Q: What does DFT (PBEsol) give for tetragonal TiTaRu₂ (No. 123) (biaxially strained by -0.5% in the (001) plane)?
A: The average volume per atom is 14.7 Å³ per atom.

Q: What does PET-MAD-S 1.6+D3(BJ) (machine-learned potential) give for ZnGeN2 (P3m1)?
A: The average volume per atom is 11.4 Å³ per atom.
When ZnGeN2 (Pna21) is measured, the volume is 11.40 Å³/atom (diffraction).

Q: What does r2SCAN meta-GGA give for AlIn3As4 (P-43m)?
A: The average volume per atom is 26.9 Å³ per atom.

Task: estimate the PET-MAD-S 1.6+D3(BJ) (machine-learned potential) result for double perovskite Cs₂AgInBr₆ (No. 225).
Answer: average volume per atom 33.0 Å³ per atom

Task: estimate the DFT (PBEsol) result for monoclinic Zr₃NbMo₂N₆ (No. 8) (biaxially strained by +0.5% in the (010) plane).
Answer: average volume per atom 11.3 Å³ per atom

Q: What does DFT-LDA give for trigonal MoSe₂ (No. 164)?
A: The average volume per atom is 19.6 Å³ per atom.

Task: estimate the PET-OMAD-S (machine-learned potential) result for rhombohedral Ga₆As (No. 166).
Answer: average volume per atom 23.3 Å³ per atom

Q: What does PBE+D3 give for cubic BSb (No. 216)?
A: The average volume per atom is 17.9 Å³ per atom.